According to PBE, Mo2ReS6 [P3m1] (at 2 GPa) has a DOS near EF (about ±0.2 eV) of 0.415 states/eV per atom.

According to RPBE, cubic BaZrO3 [Pm-3m] (+3% biaxial strain in the (001) plane, other dimensions held) has an E_strain of 26.41 meV atom⁻¹ and a direction-averaged in-plane stress σip (positive for tension) of 8.568 GPa.

As measured, ZnTe (P63mc) has a band gap of 2.3 eV (nanostructure, micro-photoluminescence of single nanowires at room temperature). According to PBE0@PBE, wurtzite ZnTe [P63mc] has a calculated VBM–CBM gap of 3.15 eV.

At the PBE level, CsLaBi2O7 [P4/mmm] shows a volume of 18.3 Å3/atom.

At the PBEsol level, Cu4S2TeSe [P-6m2] shows a density of 6.745 g/cm3, an average distance from each atom to its closest neighbor of 2.479 Å, a cell parameter a of 3.658 Å and an average Cu-site bond length (first coordination sphere) of 2.541 Å.

At the PBE level, AlIn2GaN4 [Cm] shows a calculated VBM–CBM gap of 0.73 eV.

According to PBE, 6R-calcium digermanide has a shear modulus (VRH average) of 31.84 GPa, an aggregate Young's modulus Y (VRH) of 78.71 GPa, an elastic stiffness c11 of 95.55 GPa, an elastic stiffness c12 of 31.61 GPa, an elastic stiffness c13 of 29.67 GPa and an elastic stiffness c33 of 76.87 GPa.

At the WC level, Bi3ZnN [Pm-3m] (on the lattice of Ir3ZnN) (remark: doubtful) shows a DOS near EF (about ±0.2 eV) of 0.554 states/eV per atom.

According to PET-OMAD-S (machine-learned potential), NaBaTiBiO6 [F-43m] (+2% uniaxial strain along [001]) has a volume of 13.4 Å3/atom.

According to PBE, AuPSn2O6 [Pmm2] has a cell parameter a of 3.994 Å, a unit-cell edge length b of 8.317 Å, a c of 4.047 Å, a density of 6.934 g/cm3 and an average distance from each atom to its closest neighbor of 1.985 Å.

At the PBE+D3(BJ) level, WSnS4 [P-3m1] (remark: without LO-TO splitting) shows a highest-frequency Γ mode without LO–TO splitting of 406 cm⁻¹.

At the SCAN level, YHf2Ta [Pmm2] (-2.4% biaxial strain in the (001) plane) shows a DOS near EF (about ±0.2 eV) of 0.987 states/eV per atom.

At the PBEsol level, cesium sodium yttrium chloride [P4/mmm] (P4/mmm order with 33% unlike pairs) shows an energy relative to the ordered Fm-3m structure of 68.83 meV atom⁻¹.

At the PBE+D3(BJ) level, nickel dioxide [P63/mmc] shows a density of 4.591 g/cm3, an average distance from each atom to its closest neighbor of 1.880 Å, a cell parameter a of 2.814 Å, a c of 9.566 Å and a shortest interatomic distance involving Ni of 1.880 Å.

At the EAM (force field) level, FePtNi2 [Pmm2] (-0.75% uniaxial strain along [100]) shows an E_strain of 0.202 meV atom⁻¹ and a uniaxial stress (+ tensile, − compressive) of -0.676 GPa.

According to PBE, Hg5S3Te2 [I-4m2] (on the lattice of Cd5S3Te2) has an average distance from each atom to its closest neighbor of 2.668 Å and a ⟨d⟩ from the Hg site to its 4 NNs of 2.690 Å.